First-principles data

Calculations on hexagonal LiPrSn in P6_3mc, hexagonal with r²SCAN yield a shear elastic modulus of 40.7 GPa, a modulus of elasticity of 96.4 GPa, a Poisson's ratio σ of 0.19, a ρ_calc of 5.72 g/cm³, a hydrostatic bulk modulus of 50.8 GPa and an A^U of 0.15.
Calculations on tetragonal MgAl in P4/mmm, tetragonal with r²SCAN yield a shear elastic modulus of 36.9 GPa, a modulus of elasticity of 92.0 GPa, a Poisson's ratio σ of 0.25, a ρ_calc of 2.26 g/cm³, a hydrostatic bulk modulus of 60.3 GPa and an A^U of 0.04.
Calculations on hexagonal Mg6AuBi2 in P-62m, hexagonal with r²SCAN yield a shear elastic modulus of 20.4 GPa, a modulus of elasticity of 53.6 GPa, a Poisson's ratio σ of 0.32, a ρ_calc of 6.01 g/cm³, a hydrostatic bulk modulus of 48.5 GPa and an A^U of 0.10.
With r²SCAN, we obtain for orthorhombic TaNi2B4 in Immm, orthorhombic a shear elastic modulus of 145 GPa, a modulus of elasticity of 372 GPa, a Poisson's ratio σ of 0.28, a ρ_calc of 9.45 g/cm³, a hydrostatic bulk modulus of 284 GPa and an A^U of 0.68.
With r²SCAN, we obtain for monoclinic VMnNi4 in C2/m, monoclinic a shear elastic modulus of 87.4 GPa, a modulus of elasticity of 226 GPa, a Poisson's ratio σ of 0.29, a ρ_calc of 8.39 g/cm³, a hydrostatic bulk modulus of 181 GPa and an A^U of 1.7.
With r²SCAN, we obtain for Tb2O(SeO3)2 in P42/ncm a shear elastic modulus of 51.7 GPa, a modulus of elasticity of 135 GPa, a Poisson's ratio σ of 0.30, a ρ_calc of 6.66 g/cm³, a hydrostatic bulk modulus of 115 GPa and an A^U of 0.36.
In the lab, CsDySiS4 (orthorhombic) shows a density of 4.012 g/cm³ (X-ray density). Calculations on orthorhombic CsDySiS4 in P2_12_12_1, orthorhombic with r²SCAN+rVV10 yield a shear elastic modulus of 15.3 GPa, a modulus of elasticity of 39.0 GPa, a Poisson's ratio σ of 0.27, a ρ_calc of 4.07 g/cm³, a hydrostatic bulk modulus of 28.3 GPa and an A^U of 1.3.
With r²SCAN, we obtain for tetragonal ThAl4C4 in I4/m, tetragonal a shear elastic modulus of 113 GPa, a modulus of elasticity of 279 GPa, a Poisson's ratio σ of 0.23, a ρ_calc of 5.72 g/cm³, a hydrostatic bulk modulus of 172 GPa and an A^U of 0.18.
Calculations on CoFeS4 in P2/m with r²SCAN yield a shear elastic modulus of 98.0 GPa, a modulus of elasticity of 236 GPa, a Poisson's ratio σ of 0.21, a ρ_calc of 4.83 g/cm³, a hydrostatic bulk modulus of 134 GPa and an A^U of 0.25.
With r²SCAN, we obtain for monoclinic CaGe2NbO7 in C2, monoclinic a shear elastic modulus of 43.0 GPa, a modulus of elasticity of 116 GPa, a Poisson's ratio σ of 0.35, a ρ_calc of 4.50 g/cm³, a hydrostatic bulk modulus of 130 GPa and an A^U of 2.5.
Calculations on BeAs2 in P21/c with r²SCAN yield a shear elastic modulus of 52.6 GPa, a modulus of elasticity of 127 GPa, a Poisson's ratio σ of 0.20, a ρ_calc of 4.56 g/cm³, a hydrostatic bulk modulus of 71.1 GPa and an A^U of 0.20.
Calculations on monoclinic In2Sn2S3 in C2/c, monoclinic with r²SCAN+rVV10 yield a shear elastic modulus of 18.7 GPa, a modulus of elasticity of 46.0 GPa, a Poisson's ratio σ of 0.23, a ρ_calc of 5.35 g/cm³, a hydrostatic bulk modulus of 26.4 GPa and an A^U of 1.4.
Calculations on cubic NbVWMo in F-43m, cubic with r²SCAN yield a shear elastic modulus of 67.1 GPa, a modulus of elasticity of 184 GPa, a Poisson's ratio σ of 0.37, a ρ_calc of 11.3 g/cm³, a hydrostatic bulk modulus of 238 GPa and an A^U of 0.92.
With r²SCAN, we obtain for monoclinic MnTa6C3S6 in C2/m, monoclinic a shear elastic modulus of 68.5 GPa, a modulus of elasticity of 169 GPa, a Poisson's ratio σ of 0.23, a ρ_calc of 9.03 g/cm³, a hydrostatic bulk modulus of 98.2 GPa and an A^U of 1.1.
With r²SCAN, we obtain for tetragonal MoNi8 in I4/mmm, tetragonal a shear elastic modulus of 97.8 GPa, a modulus of elasticity of 258 GPa, a Poisson's ratio σ of 0.32, a ρ_calc of 9.55 g/cm³, a hydrostatic bulk modulus of 234 GPa and an A^U of 1.1.
Calculations on trigonal SrBi2O6 in P-31m, trigonal with r²SCAN yield a shear elastic modulus of 37.7 GPa, a modulus of elasticity of 98.2 GPa, a Poisson's ratio σ of 0.30, a ρ_calc of 6.92 g/cm³, a hydrostatic bulk modulus of 73.4 GPa and an A^U of 0.92.
Calculations on monoclinic Y2VMoSi2C in Cm, monoclinic with r²SCAN yield a shear elastic modulus of 81.3 GPa, a modulus of elasticity of 204 GPa, a Poisson's ratio σ of 0.25, a ρ_calc of 5.43 g/cm³, a hydrostatic bulk modulus of 138 GPa and an A^U of 0.53.
Calculations on orthorhombic PdSiSe in Pca2_1, orthorhombic with r²SCAN yield a shear elastic modulus of 61.0 GPa, a modulus of elasticity of 156 GPa, a Poisson's ratio σ of 0.27, a ρ_calc of 6.61 g/cm³, a hydrostatic bulk modulus of 115 GPa and an A^U of 0.37.
Calculations on tetragonal TbMn2Ge2 in I4/mmm, tetragonal with r²SCAN yield a shear elastic modulus of 52.5 GPa, a modulus of elasticity of 131 GPa, a Poisson's ratio σ of 0.25, a ρ_calc of 7.59 g/cm³, a hydrostatic bulk modulus of 86.0 GPa and an A^U of 0.00.
Calculations on Pt2TiSi in Cmcm with r²SCAN yield a shear elastic modulus of 75.7 GPa, a modulus of elasticity of 204 GPa, a Poisson's ratio σ of 0.35, a ρ_calc of 12.9 g/cm³, a hydrostatic bulk modulus of 219 GPa and an A^U of 0.35.
With r²SCAN, we obtain for monoclinic Cu2InSe2S in Cc, monoclinic a shear elastic modulus of 21.7 GPa, a modulus of elasticity of 58.9 GPa, a Poisson's ratio σ of 0.36, a ρ_calc of 5.46 g/cm³, a hydrostatic bulk modulus of 70.1 GPa and an A^U of 1.1.
In experiments on Hf3TaFe8 (alloy, P63/mmc), the bulk modulus is 247 GPa (synchrotron X-ray diffraction to 10 GPa). Calculations on Hf3TaFe8 in R3m with r²SCAN yield a shear elastic modulus of 102 GPa, a modulus of elasticity of 254 GPa, a Poisson's ratio σ of 0.24, a ρ_calc of 11.3 g/cm³, a hydrostatic bulk modulus of 165 GPa and an A^U of 0.09.
With r²SCAN, we obtain for rhombohedral YCu2Au4Al in R-3m, rhombohedral a shear elastic modulus of 25.7 GPa, a modulus of elasticity of 71.6 GPa, a Poisson's ratio σ of 0.39, a ρ_calc of 12.3 g/cm³, a hydrostatic bulk modulus of 107 GPa and an A^U of 3.7.
Experimentally, Bi2Te3 (R-3m) has a shear modulus of 18 GPa (polycrystal, 300 K, resonant ultrasound), a Young's modulus of 32 GPa, a density of 7.5 g/cm³ (solid at its melting point) and a bulk modulus of 37.4 GPa (at room temperature). Calculations on rhombohedral Bi2Te3 in R-3m with r²SCAN+rVV10 yield a shear elastic modulus of 18.3 GPa, a modulus of elasticity of 45.5 GPa, a Poisson's ratio σ of 0.24, a ρ_calc of 7.59 g/cm³, a hydrostatic bulk modulus of 27.4 GPa and an A^U of 1.7.
With r²SCAN, we obtain for rhombohedral Y2Ru3Zn in R-3m, rhombohedral a shear elastic modulus of 43.1 GPa, a modulus of elasticity of 118 GPa, a Poisson's ratio σ of 0.36, a ρ_calc of 8.51 g/cm³, a hydrostatic bulk modulus of 142 GPa and an A^U of 0.64.
With r²SCAN, we obtain for tetragonal Co8Ga in I4/mmm, tetragonal a shear elastic modulus of 90.1 GPa, a modulus of elasticity of 235 GPa, a Poisson's ratio σ of 0.30, a ρ_calc of 8.99 g/cm³, a hydrostatic bulk modulus of 197 GPa and an A^U of 1.8.
Calculations on rhombohedral Sn3As2Te2S4 in R-3m, rhombohedral with r²SCAN+rVV10 yield a shear elastic modulus of 26.4 GPa, a modulus of elasticity of 66.0 GPa, a Poisson's ratio σ of 0.25, a ρ_calc of 5.42 g/cm³, a hydrostatic bulk modulus of 41.8 GPa and an A^U of 1.2.
With r²SCAN+U, we obtain for triclinic Bi2FeTiO6 in P1, triclinic a shear elastic modulus of 33.7 GPa, a modulus of elasticity of 89.8 GPa, a Poisson's ratio σ of 0.33, a ρ_calc of 7.93 g/cm³, a hydrostatic bulk modulus of 78.5 GPa and an A^U of 2.4.
Calculations on cubic ordered Ba0.5Sr0.5Pd2 in F-43m, cubic with r²SCAN yield a shear elastic modulus of 30.0 GPa, a modulus of elasticity of 80.5 GPa, a Poisson's ratio σ of 0.34, a ρ_calc of 8.64 g/cm³, a hydrostatic bulk modulus of 85.2 GPa and an A^U of 0.38.
Calculations on tetragonal YZrIn2 in P4/mmm, tetragonal with r²SCAN yield a shear elastic modulus of 39.6 GPa, a modulus of elasticity of 102 GPa, a Poisson's ratio σ of 0.28, a ρ_calc of 7.12 g/cm³, a hydrostatic bulk modulus of 78.3 GPa and an A^U of 1.2.
With r²SCAN+rVV10, we obtain for orthorhombic ordered BaTe0.2Se0.8 in Immm, orthorhombic a shear elastic modulus of 22.3 GPa, a modulus of elasticity of 56.2 GPa, a Poisson's ratio σ of 0.26, a ρ_calc of 5.01 g/cm³, a hydrostatic bulk modulus of 38.5 GPa and an A^U of 1.2.
Calculations on monoclinic Ca3Rh2Si4 in C2/m, monoclinic with r²SCAN yield a shear elastic modulus of 43.3 GPa, a modulus of elasticity of 110 GPa, a Poisson's ratio σ of 0.27, a ρ_calc of 4.13 g/cm³, a hydrostatic bulk modulus of 77.5 GPa and an A^U of 1.3.